Simulation summary

rev-vdW-DF2 gives FeC2N2O2 [No. 12] a calculated band gap of 0.0 eV.

HSE06 predicts that BaCaRe2H18 [No. 164] (+3.6% axial strain along [0001] at fixed cross-section) has a calculated band gap of 4.7 eV.

PBE+D3(BJ) gives Cd2AsCl [No. 156] (under 3 GPa pressure) a calculated band gap of 0.0 eV.

HSE06@PBE predicts that Hf2S3Se [Imm2] has a calculated band gap of 1.1 eV.

PBE gives FePtNi2 [No. 12] a calculated band gap of 0.0 eV.

PBE predicts that ordered Ge0.25Si0.75 [No. 44] has a calculated band gap of 0.6 eV.

LDA gives PbSi9 [No. 160] (under 6 GPa pressure) a calculated band gap of 0.0 eV.

PBE0 predicts that rutile TiO2 [P42/mnm] (+0.5% biaxial strain in the (001) plane) has a calculated band gap of 4.1 eV. In the lab, unstrained TiO2 (rutile, P42/mnm) shows a band gap of 3.0 eV (bulk).

PBEsol predicts that CdMnSeTe [No. 8] has a calculated band gap of 0.4 eV.

LDA gives YInAlN3 [P4mm] a calculated band gap of 0.0 eV.

r²SCAN gives ZrMo3C2N2 [No. 164] (+1% equibiaxial strain in (11-20)) a calculated band gap of 0.0 eV.

LDA predicts that Pb3ZrO5 [No. 140] has a calculated band gap of 1.4 eV.

WC predicts that ZrW4N5 [No. 87] has a calculated band gap of 0.0 eV.

r²SCAN predicts that YAl3InN5 [Imm2] (on the lattice of YSc3InN5) has a calculated band gap of 0.9 eV.

LDA predicts that K2SeBr6 [No. 225] (under 1 GPa pressure) has a calculated band gap of 1.1 eV.

PBE0@PBE gives GaAlSb2 [R3m] a calculated band gap of 1.1 eV.

HSE06@PBE gives HfGeO4 [P-4m2] (on the lattice of HfZrO4) a calculated band gap of 1.2 eV.

HSE06 gives CuZnO2 [No. 115] a calculated band gap of 0.0 eV.

GLLB-SC gives InScO3 [No. 156] (-2.4% equibiaxial strain in (11-20)) a calculated band gap of 4.3 eV.

PBE predicts that NaCl-type SrO has a calculated band gap of 3.3 eV. In experiments on SrO (Fm-3m), the band gap is 5.8 eV.

PBE predicts that ScVIr6B [No. 216] (in the unit cell of ScNbIr6B) has a calculated band gap of 0.0 eV.

PBE predicts that ordered Al0.5In0.5N [No. 160] (+2% biaxial strain parallel to (0001), zero out-of-plane strain) has a calculated band gap of 0.8 eV. Experiment gives Al0.5In0.5N (alloy, wurtzite, P63mc) an optical gap of 2.56 eV (film, sputtered on sapphire, degenerate n-type 10^20-10^21 cm-3, Burstein-Moss shifted).

PBE+D3(BJ) predicts that NaZn2Ge2 [No. 139] (uniaxially strained by +1% along [001]) has a calculated band gap of 0.0 eV.

PBEsol gives ordered W0.5Mo0.5Te2 [No. 187] (+1.5% equibiaxial strain in (0001)) a calculated band gap of 0.7 eV.

PBE gives ordered Hf0.5Ti0.5N [No. 123] (+1.6% axial strain along [110] at fixed cross-section) a calculated band gap of 0.0 eV.

vdW-DF-C09 gives BiVO4 [No. 115] (in the unit cell of BiNbO4) a calculated band gap of 0.0 eV.

RPBE predicts that Zr2VCo3Si3 [Amm2] has a calculated band gap of 0.0 eV.

GW (G₀W₀@PBE) gives cubic InP [No. 216] a calculated band gap of 1.2 eV. Measurements on it find a band gap of 1.35 eV (sphalerite, at Γ).

WC predicts that NbMoAl6 [No. 65] has a calculated band gap of 0.0 eV.

HSE06@PBE predicts that Ba2SrPbHf4O12 [No. 139] (uniaxially strained by -1.6% along [100]) has a calculated band gap of 5.3 eV.

RPBE gives PdAuSn8 [No. 21] a calculated band gap of 0.0 eV.

PBEsol gives cubic double perovskite Ba2YNbO6 a calculated band gap of 3.0 eV. Experiment gives Ba2YNbO6 (Fm-3m) a band gap of 3.8 eV (powder, diffuse reflectance).